According to PBEsol+D3, In2GaAlSb4 [Pmm2] (+2% biaxial strain in the (001) plane) (remark: doubtful: the gap is so narrow that the bands may be crossed or inverted) has a calculated smallest direct gap of 0.081 eV.

At the PBE level, CuGe2N3 [Cmc21] shows a lattice constant a of 9.614 Å, a lattice constant b of 5.554 Å, a lattice constant c of 5.241 Å, a density of 5.953 g/cm³, a mean distance to the nearest neighbour of 1.897 Å and a shortest distance from Cu to its first shell of neighbours of 2.037 Å.

At the PW91 level, ZnAgF3 [Cmcm] (under an applied pressure of 16 GPa) shows a volume of 11.1 Å³ per atom. Experiment gives ZnAgF3 (Pm-3m) at ambient pressure a volume of 11.77 Å³/atom (diffraction).

At the SCAN level, ordered Sn0.25Ge0.75Te [Cm] (+1.2% biaxial strain parallel to (001)) (remark: doubtful) shows a hole mass (harmonic mean over directions) of 0.077 m_e.

At the PBEsol level, alpha-NiS shows an energy of formation of -0.38 eV per atom. In experiments on it, the formation enthalpy is -0.481 eV/atom (NiAs type, 298 K).

At the PBE level, PbSi5N8 [R-3m] (+1.5% biaxial strain parallel to (0001)) shows a lattice constant a of 5.786 Å, a lattice constant c of 14.31 Å, a density of 5.519 g/cm³, a mean distance to the nearest neighbour of 1.888 Å, a shortest distance from N to its first shell of neighbours of 1.812 Å and a longest distance from N to its first shell of neighbours of 2.162 Å.

According to HSE06, BiNaF2Br2 [P4mm] (-1% biaxial strain parallel to (001)) has a calculated smallest direct gap of 2.287 eV.

According to HSE06@PBE, Al2Y5LaO12 [Cm] (+2.25% shear deformation between [001] and [010]) has a calculated smallest direct gap of 6.265 eV.

At the PBE level, Ti2La3N3O4 [I-4m2] shows a hole mass (harmonic mean over directions) of 0.601 m_e.

At the PBE level, ordered In0.5Ga0.5P [P3m1] shows a density of 4.334 g/cm³, a mean distance to the nearest neighbour of 2.437 Å, a lattice constant a of 4.042 Å, a lattice constant c of 6.675 Å and a mean distance from the P site to its 4 nearest neighbours of 2.486 Å.

At the r2SCAN level, Ge2SiN4 [Pm] shows a lattice constant a of 7.898 Å, a lattice constant b of 3.021 Å, a lattice constant c of 7.901 Å, a density of 4.663 g/cm³, a mean distance to the nearest neighbour of 1.782 Å and a β of the conventional cell of 119.9 °.

At the PBE level, Fe3P2O10 [C2/m] (+2% uniaxial strain along [100], other dimensions held) shows a net moment of 0.79 μB per atom.

At the r2SCAN level, C15 HfNi2 [Fd-3m] shows a volume of 13.4 Å³ per atom. As measured, it has a volume of 13.72 Å³/atom (diffraction).

At the PET-OMat-S (machine-learned potential) level, GeSi2N4 [P21/m] shows a volume of 11.3 Å³ per atom.

At the PBE+D3 level, rutile MgF2 [P42/mnm] (-1.5% uniaxial strain along [100]) shows an energy relative to the unstrained cell of 0.682 meV/atom and a uniaxial stress, positive in tension of -1.023 GPa.

At the GFN1-xTB (tight binding) level, Ga3P2As [P3m1] (fixed In3P2As cell) shows a bulk modulus of 28 GPa.

According to PBE, SbAgSn2Al2 [P-6m2] has a lattice constant a of 4.981 Å, a lattice constant c of 6.438 Å, a density of 6.254 g/cm³ and a mean distance to the nearest neighbour of 2.920 Å.

At the LDA level, FeCoPtNi [Pmmm] (-1.6% biaxial strain in the (010) plane) shows a density of states within about 0.2 eV of the Fermi level of 0.772 states/eV per atom, a mean Fermi velocity of 3.600 10⁵ m/s, a spin polarisation near the Fermi level of -32.92 % and a largest spin moment on one atom of 2.728 μB.

At the LDA level, VTaO5 [Pm] (under an applied pressure of 3 GPa) shows a longest distance from O to its first shell of neighbours of 2.070 Å and a change in volume of -2.885 %.

At the HSE06@PBE level, Ca4SbB3O10 [Cm] shows a calculated band gap of 4.02 eV.

According to PBE, Sc4N3F3 [C2] (-1% [100] uniaxial strain) has a mean electron mass of 1.95 electron masses.

According to r2SCAN, FeGe2 [Fmmm] has a net moment of 0.00 μB per atom.

At the MACE-MPA-0 (machine-learned potential) level, Ga4W [Immm] (remark: doubtful: it relaxed to a cell whose proportions differ from the given one's by over 8%; without LO-TO splitting) shows a top optical phonon of 275 cm⁻¹.

At the PBE level, AlGaO3 [R3] shows a volume of 9.9 Å³ per atom.